ordered AlAs$_{0.5}$Sb$_{0.5}$ [#160] (+1% [11$\bar{2}$0] uniaxial strain) was studied in PET-MAD-S 1.6 (machine-learned potential), where its lowest optical-branch frequency at the BZ center (negative for an imaginary mode) equals 61.93 cm⁻¹.
Within r²SCAN, a free-standing 2D crystal of LiInCl$_{4}$ is found to have a calculated smallest valence-to-conduction band gap at the same k-point of 4.084 eV.
Cs$_{2}$KSbI$_{6}$ [#225] was studied in HSE06@PBE, where its calculated smallest valence-to-conduction band gap at the same k-point equals 2.995 eV.
Pd$_{4}$Ni$_{3}$ [#166] (+3% isotropic strain within the (0001) plane) was studied in WC, where its average DOS within approximately ±0.2 eV of the Fermi level equals 1.595 states/eV per atom, its DOS spin polarization near E$_{F}$ equals -73.20 % and its maximum local spin moment equals 0.918 μ_B.
Within PBEsol, Zr$_{2}$VRu$_{3}$Si$_{3}$ [#38] (-3% [100] uniaxial strain) (remark: doubtful) is found to have a net spin moment of 0.04 μB per atom.
A free-standing 2D crystal of BaGeO$_{2}$ (at the lattice parameters of PbGeO$_{2}$) was studied in WC (remark: doubtful: the pseudopotential, basis or grid may have caused an error), where its electron effective mass m* equals 1.35 m_0.
hafnium digermanide [#70] was studied in PBEsol, where its average DOS within approximately ±0.2 eV of the Fermi level equals 0.341 states/eV per atom.
Au$_{3}$Cd$_{3}$AlAs [#25] (at the lattice parameters of Pt$_{3}$Cd$_{3}$AlAs) was studied in PBEsol, where its mean NN distance equals 2.749 Å and its mean distance between the Au site and its first-shell neighbors equals 2.858 Å.
Within PBE, Ga$_{2}$AlAsSb$_{2}$ [#44] ([001], [100] shear strain component = +1.5%) is found to have an E$_{strain}$ of 0.748 meV per atom and a shearing stress (τ) of 0.578 GPa.
A free-standing 2D crystal of ordered W$_{0.5}$Mo$_{0.5}$SSe (ε$_{biax}$ = -0.8% in plane) was studied in PBE, where its E$_{strain}$ equals 1.898 meV per atom and its mean in-plane 2D stress (positive = tensile) equals -1.245 N/m.
hexagonal La2O3 [P-3m1] (+3% biaxial strain in the (0001) plane) was studied in PBEsol (remark: without LO-TO splitting), where its highest phonon wavenumber at q = 0 (without LO–TO splitting) equals 431 cm⁻¹. In the lab, unstrained La2O3 (P-3m1) shows a highest zone-centre phonon of 408 cm⁻¹ (single crystal, Raman spectroscopy).
Within MACE-MPA-0 (machine-learned potential), Cs$_{2}$RbF$_{3}$ [#139] (+2.4% isotropic strain within the (110) plane) is found to have an E$_{strain}$ of 4.033 meV per atom and an average in-plane stress (tensile positive) of 0.951 GPa.
Pt5NiGe2Si2 [Cm] (-1% biaxial strain in the (001) plane) was studied in LDA, where its density of states at the Fermi energy equals 0.367 states/eV per atom, its E$_{strain}$ equals 2.760 meV per atom and its average in-plane stress (tensile positive) equals -2.751 GPa.
Within SevenNet-0 (machine-learned potential), ZrHfSi4 [P2/c] is found to have a lowest optical-branch frequency at the BZ center (negative for an imaginary mode) of 75.09 cm⁻¹.
Within r²SCAN, NbReS$_{4}$ [#187] is found to have an average DOS within approximately ±0.2 eV of the Fermi level of 0.556 states/eV per atom, a DOS spin polarization near E$_{F}$ of 20.44 % and a maximum local spin moment of 0.542 μ_B.
Within SevenNet-0+D3(BJ) (machine-learned potential), LiAgAu$_{2}$Cl$_{8}$ [#2] is found to have a K$_{0}$ of 15 GPa.
Sr2LaRuO6 [R-3] was studied in LAK, where its electron effective mass m* equals 0.98 m_0.
Within rVV10, TaVO$_{5}$ [#107] (external pressure of 8 GPa) is found to have a calculated band gap of 0.29 eV.
ordered PbZr$_{0.5}$Ti$_{0.5}$O$_{3}$ [#25] was studied in HSE06, where its calculated smallest valence-to-conduction band gap at the same k-point equals 3.704 eV.
Within revPBE+D3(BJ), a sheet of CaCl2 (+1.2% biaxial strain in its plane) is found to have an electron affinity (EA) of 2.21 eV.
Within r²SCAN, SnVOF$_{5}$ [#12] is found to have a net spin moment of 0.12 μB per atom.
Within PBEsol, CrPbO4 [Cmmm] is found to have a maximum distance from Pb to its first-shell neighbors of 2.208 Å.
Within PET-OMat-S+D3(BJ) (machine-learned potential), orthorhombic SiSe2 [Ibam] (-1.5% biaxial strain in the (100) plane) is found to have an average volume per atom of 26.4 Å^3/atom. In the lab, unstrained SiSe2 (Ibam) shows a volume of 28.25 Å³/atom (diffraction).
Within HSE06, ordered ScGa$_{0.5}$Al$_{0.5}$O$_{3}$ [#8] (ε = -3% along [010], all other strain components zero) is found to have a calculated smallest valence-to-conduction band gap at the same k-point of 4.691 eV.